Calculated properties

crystal  space group  case  functional  mean atomic volume [Å^3/atom]  lab value
MnRhGe  #189  uniaxially strained by -1% along [1-100]  PBEsol  14.3  unstrained MnRhGe (Ima2): volume 14.71 Å³/atom (diffraction)
Sn  #63  -  PET-OMAD-S (machine-learned potential)  37.6  Sn (I41/amd): volume 27.06 Å³/atom (298 K, diffraction)